When bulk OsSb2 (Pnnm) is measured, the band gap is 0.2 eV.
Q: What does GGA-PBEsol give for a (100) slab of marcasite-type OsSb2 (6.0 Å thick film)?
A: The theoretical VBM–CBM gap is 0.0 eV.

Q: What does MACE-MPA-0 (machine-learned potential) give for a neutral Ti interstitial in TiSn3S8 (R-3m) (24-atom cell, from the pure elements)?
A: The formation enthalpy is -1.4 eV.

In experiments on GaSe (P-6m2), the ionisation energy is 5.4 eV (ultraviolet photoemission in ultrahigh vacuum).
Q: What does MS2 give for an isolated sheet of GaSe (P-6m2) (4-layer)?
A: The VBM depth below vacuum is 5.4 eV.

Task: estimate the PET-OMAD-S+D3(BJ) (machine-learned potential) result for an isolated sheet of Cd2ZnCl6 (C2/m) (1L nanosheet).
Answer: cleavage energy 0.3 J m⁻²

Q: What does GGA-PBEsol give for the point defect P_{Te} (site 1 of 6) in a sheet of BiSb3Te6 (1 of 12 replaced) (remark: doubtful)?
A: The M_tot per cell is 0.332 Bohr magnetons and the highest spin magnetic moment among all atomic sites is 0.021 Bohr magnetons.

Q: What does PET-OMat-S (machine-learned potential) give for the point defect Vac_{C}⁰ in V3CN2 (P-3m1) (vs. pure elements, 24 atoms/cell)?
A: The formation enthalpy is -0.3 eV.

Q: What does revTPSS give for a neutral S-on-Te antisite (9-fold site) in PtPdTe2S2 (Pm) (24-atom cell, from the pure elements) (remark: doubtful: it includes the strain energy of another functional's geometry)?
A: The formation enthalpy is 0.3 eV.

Task: estimate the PET-MAD-S 1.6+D3(BJ) (machine-learned potential) result for PbHgTe2 (P3m1).
Answer: atomic volume 38 Å3/atom

Q: What does LDA give for the (11-20) surface of Zn5S3Se2 (R3m) (7.6 Å film)?
A: The avg. NN distance rNN is 2.278 Å, the geometric slab thickness excluding atomic radii is 6.420 Å and the minimum interatomic distance is 2.213 Å.

Task: estimate the GGA-PBEsol result for the point defect V_{Mo}⁰ in MoTi (Pm-3m) (calculated in a cell of 32 atoms).
Answer: DOS near EF (about ±0.4 eV) 1.421 states/eV per atom

Task: estimate the GGA-PBEsol result for HgZnS2 (Cm).
Answer: bulk modulus 70 GPa

Q: What does LDA give for the point defect Ge_{P} (5-fold site) in AgP2 (P21/c) (1 of 16 replaced) (remark: doubtful: it includes the strain energy of another functional's geometry)?
A: The ΔE_sub is 0.5 eV.